Calculated properties

monoclinic nickel diphosphide (space group C2/c, no. 15) (+3% biaxial strain in the (010) plane) was studied in PET-OMat-S (machine-learned potential) (remark: without LO-TO splitting), where its top optical phonon equals 431 cm⁻¹. Within HSE06, Mn4S3Se (space group Cm) (on the lattice of Cd4S3Se) is found to have a largest spin moment on one atom of 4.648 μB. the gallium aluminum antimonide GaAl$_{3}$Sb$_{4}$ (space group P3m1, no. 156) was studied in DD-PBE0, where its calculated band gap equals 0.91 eV. Within HISS, ZnRh$_{2}$In intermetallic (space group Fm$\bar{3}$m, no. 225) (on the lattice of LiRh2In) is found to have a lowest optical phonon at the zone centre (negative if imaginary) of 189.7 cm⁻¹. the hafnium tungsten silicide Hf$_{2}$WSi$_{6}$ (space group C222, no. 21) was studied in AM05, where its energy of formation equals -0.58 eV per atom. B3 aluminium arsenide was studied in PBEsol, where its calculated band gap equals 1.34 eV. Experiment gives AlAs (F-43m) a band gap of 2.16 eV (cubic, indirect). Be3P2 (space group P63/mmc) was studied in HSE06, where its calculated smallest direct gap equals 2.747 eV. Ba$_{3}$Zn$_{3}$SbAs$_{2}$H$_{3}$ (space group R3, no. 146) was studied in WC, where its mean electron mass equals 0.20 electron masses. Mo$_{3}$S$_{3}$Se$_{2}$Te (space group Cm, no. 8) was studied in HSE06+D3(BJ) (remark: doubtful), where its mean electron mass equals 0.50 electron masses. Within r2SCAN, the hafnium molybdenum silicide HfMoSi (space group Fmmm, no. 69) is found to have an energy of formation of -0.51 eV per atom. Al$_{4}$Se$_{3}$SCl$_{4}$ (space group P3m1, no. 156) was studied in PET-OMAD-S+D3(BJ) (machine-learned potential), where its energy of formation equals -1.17 eV per atom. Within rVV10, O1-NiO2 (space group P-3m1) (+0.8% uniaxial strain along [1-100]) (remark: doubtful: it relaxed to a cell whose proportions differ from the given one's by over 8%) is found to have an energy relative to the unstrained cell of 0.520 meV/atom and a uniaxial stress, positive in tension of 2.293 GPa. Y3InN (space group Pm-3m) was studied in PBEsol, where its highest zone-centre vibration of the computed cell equals 419.0 cm⁻¹, its Poisson's ratio (Hill average) equals 0.202, its longitudinal speed of sound in a polycrystal equals 5.551 km/s, its transverse speed of sound in a polycrystal equals 3.392 km/s and its elastic Debye temperature equals 400.6 K. Within DD-PBE0, ZrAuGa intermetallic (space group F$\bar{4}$3m, no. 216) (+0.75% uniaxial strain along [001]) is found to have a calculated smallest direct gap of 0.749 eV. TaRu$_{2}$Ag intermetallic (space group I$\bar{4}$m2, no. 119) was studied in r2SCAN-L, where its density of states within about 0.2 eV of the Fermi level equals 1.264 states/eV per atom and its mean Fermi velocity equals 2.224 10⁵ m/s. Pb$_{3}$MgSe$_{2}$Te$_{2}$ (space group R3m, no. 160) (+2% biaxial strain in the (10-10) plane) was studied in PBEsol, where its energy relative to the unstrained cell equals 5.403 meV/atom and its mean in-plane stress, positive in tension equals 1.467 GPa. Within MACE-MPA-0 (machine-learned potential), L12 Co$_{3}$Pt is found to have a lowest optical phonon at the zone centre (negative if imaginary) of 94.51 cm⁻¹. the indium aluminum antimonide InAlSb$_{2}$ (space group P3m1, no. 156) was studied in r2SCAN+rVV10, where its volume equals 31.9 Å³ per atom. Pd$_{3}$CuSn$_{2}$ intermetallic (space group P4/mmm, no. 123) was studied in PBEsol, where its resistivity times mean free path, ρλ (in the basal plane) equals 9.462 10⁻¹⁶ Ω m², its resistivity times mean free path, ρλ (along c) equals 11.87 10⁻¹⁶ Ω m² and its Poisson's ratio (Hill average) equals 0.442. Within PBEsol, Al$_{3}$PAs$_{2}$ (space group I$\bar{4}$m2, no. 119) is found to have an energy of formation of -0.48 eV per atom. Within r2SCAN, m-hafnium(IV) oxide (at 6 GPa) is found to have a longest distance from O to its first shell of neighbours of 2.211 Å and a change in volume of -3.327 %. Y2Zr3Zn2 (space group R3m) was studied in PET-MAD-S 1.6 (machine-learned potential), where its lowest optical phonon at the zone centre (negative if imaginary) equals 63.58 cm⁻¹. Li$_{2}$AgAl intermetallic (space group F$\bar{4}$3m, no. 216) was studied in r2SCAN+SOC, where its density of states within about 0.2 eV of the Fermi level equals 0.308 states/eV per atom and its mean Fermi velocity equals 10.51 10⁵ m/s. Within WC, scheelite-type ScVO4 (space group I41/a) (+1.5% biaxial strain in the (001) plane) is found to have a volume of 10.5 Å³ per atom. In the lab, unstrained ScVO4 (I41/amd) shows a volume of 11.79 Å³/atom (296 K, diffraction).